RbKNa2Br4 (space group R-3m) was studied in HSE06, where its calculated band gap equals 5.43 eV.
orthorhombic K3HgZn2Sb3 (space group Cmcm) was studied in HSE06, where its calculated band gap equals 0.86 eV.
LiScSe2 (space group R-3m) was studied in G0W0 with spin-orbit coupling, where its calculated band gap equals 2.46 eV.
trigonal LuCuSe2 (space group P3m1) was studied in HSE06, where its calculated band gap equals 2.19 eV.
Within an optimally tuned hybrid with spin-orbit coupling, tetragonal KAgO (space group I4/mmm) is found to have a calculated band gap of 3.53 eV.
rhombohedral Li3YF6 (space group R3) was studied in HSE06, where its calculated band gap equals 9.91 eV.
Within HSE06, Sr2LuBiO6 (space group P21/c) is found to have a calculated band gap of 3.60 eV.
Within PBEsol, orthorhombic Y2CoRuGa (space group Imm2) is found to have a calculated band gap of 0.00 eV.
orthorhombic Li2BeH4 (space group Pna21) (spin-restricted) was studied in r²SCAN, where its calculated band gap equals 4.96 eV.
rhombohedral NaAg(IO3)2 (space group R3) was studied in r2SCANh, where its calculated band gap equals 4.18 eV.
Within r2SCAN+rVV10, rhombohedral Rb2PbCr2O8 (space group R-3m) is found to have a calculated band gap of 2.64 eV.
Cs2Ag3I7 (space group Pm) was studied in HSE06, where its calculated band gap equals 1.72 eV.
demicheleite-(Cl) (BiSCl) was studied in HSE06, where its calculated band gap equals 2.96 eV. In experiments on it, the band gap is 1.9 eV (powder).
cubic Tl2TeCl6 (space group Fm-3m) was studied in HSE06, where its calculated band gap equals 3.10 eV.
Within r²SCAN, orthorhombic SrPtIn (space group Pnma) is found to have a calculated band gap of 0.00 eV.
Hg2GeSe4 (space group I-4) was studied in HSE06 with spin-orbit coupling, where its calculated band gap equals 1.11 eV. When it is measured, the band gap is 1.17 eV (low-temperature tetragonal).
rhombohedral LiSbTe2 (space group R-3m) was studied in DD-RSH-CAM with spin-orbit coupling, where its calculated band gap equals 0.81 eV.
hexagonal LuNbN2 (space group P63/mmc) was studied in HSE06, where its calculated band gap equals 0.68 eV.
MnCl3 (space group R-3c) was studied in HSE06, where its calculated band gap equals 0.35 eV.
hexagonal LiH (space group P63/mmc) was studied in HSE06, where its calculated band gap equals 2.71 eV.
rhombohedral SrAg2Sn2Te4 (space group R-3m) was studied in r²SCAN, where its calculated band gap equals 1.00 eV.
Within HSE06, tetragonal LiBaVO4 (space group I-4) is found to have a calculated band gap of 5.54 eV.
rhombohedral Ra2LaTaO6 (space group R-3) was studied in HSE06, where its calculated band gap equals 5.07 eV.
Within r²SCAN, LiYAl2 (space group F-43m) is found to have a calculated band gap of 0.00 eV.